Simulation summary

Task: estimate the r²SCAN result for Li₂In₂S₃Se [C2].
Answer: unit-cell parameter a 12.72 Å, b-axis lattice constant 5.746 Å, cell length c 5.807 Å, D_calc 3.674 g/cm3, average distance from each atom to its closest neighbor 2.463 Å and cell angle beta (conventional cell) 116.9 deg

Task: estimate the r2SCAN+D3(BJ) result for 1T-niobium disulfide [P3̄m1].
Answer: unit-cell parameter a 3.370 Å, cell length c 5.881 Å, D_calc 4.507 g/cm3, average distance from each atom to its closest neighbor 2.473 Å and mean separation ⟨d⟩ between niobium and its 6 closest neighbors 2.473 Å
Experimentally, NbS2 (P-3m1) has a = 3.42, c = 5.938 Å (film, 293 K, synchrotron powder XRD). Experimentally, NbS2 (phase not stated) has a density of 4.4 g/cm³.